DFT results

According to PBE, SbSe (Fm-3m) has a density of 6.207 g/cm3, a mean NN distance of 2.994 Å, a lattice parameter a of 5.989 Å and a mean Sb-site bond distance (CN = 6) of 2.994 Å.
At the PBE level, CsCl-type sodium fluoride shows a density of 2.976 g/cm3, a mean NN distance of 2.478 Å, a lattice parameter a of 2.861 Å and a mean F-site bond distance (CN = 8) of 2.478 Å. As measured, NaF (villiaumite, cubic, Fm-3m) has a density of 2.79 g/cm³.
According to SCAN, Co2Ni2SiGe (Pm) (remark: doubtful: it includes the strain energy of another functional's geometry) has an E_f of -0.3 eV atom⁻¹.
According to PBEsol, lanthanum disulphide (P4/nmm) has an E_f of -1.9 eV atom⁻¹. As measured, LaS2 (phase not stated) has a formation enthalpy of -656 kJ/mol (298 K).
According to PBEsol, zirconium(IV) selenide (P42/nmc) has a volume of 23 A^3/atom.
At the LAK level, Pb3ZrTi2O9 (Cmmm) (pressurized to 4.5 GPa) shows a calculated Eg (direct) of 2.734 eV.
According to PBEsol, an ultrathin sheet of VSnSe4 has a work function φ of 5.4 eV.
At the r2SCAN+SOC level, 3C-SiC (F-43m) shows a calculated Eg of 1.7 eV. Experimentally, it has a band gap of 2.4 eV (3C, 300 K).
According to r²SCAN, Co2SiGe (P4/mmm) (-1% uniaxial strain along [110]) has a density of states within about 0.2 eV of the Fermi energy of 0.238 states/eV per atom, an average Fermi velocity of 6.399 10⁵ m/s, a spin polarisation near the Fermi level of 8.18 % and a maximum site-projected spin moment of 0.974 Bohr magnetons.
According to PBEsol, Mn2PI (R-3m) (remark: not the ground state) has a volume of 17 A^3/atom.
At the PBEsol level, MoCrBi4 (C2) (+1% uniaxial strain along [001]) shows a lattice parameter a of 12.53 Å, a b-axis length of 6.710 Å, a cell parameter along the c axis of 9.546 Å, a density of 10.73 g/cm3, a mean NN distance of 2.792 Å and a shortest center-to-vertex distance in the Mo coordination polyhedron of 2.777 Å.
According to MACE-MPA-0 (machine-learned potential), MnCoSi (Pnma) has a volume of 12 A^3/atom. Experimentally, it has a volume of 12.34 Å³/atom (diffraction).
According to PBEsol, Pd3Cd3Bi2 (Pm) has a density of 11.03 g/cm3, a mean NN distance of 2.800 Å, a lattice parameter a of 5.510 Å, a b-axis length of 4.505 Å, a cell parameter along the c axis of 6.807 Å and a lattice parameter β (conventional cell) of 106.7 deg.
According to PBEsol, MgSn2O5 (Cmcm) (+1% strain applied along the [010] axis) has a lattice parameter a of 3.929 Å, a b-axis length of 10.46 Å, a cell parameter along the c axis of 10.20 Å, a density of 5.416 g/cm3, a mean NN distance of 2.024 Å and a shortest center-to-vertex distance in the O coordination polyhedron of 1.985 Å.
At the PBEsol level, MgHgSe2 (R3m) (under biaxial strain of -1% in the (10-10) plane) shows a volume of 28 A^3/atom.
According to PBE, Ca2WMoO8 (C2) (+1% biaxial strain in the (010) plane, other dimensions held) (remark: doubtful) has a me* of 4.45 m_0.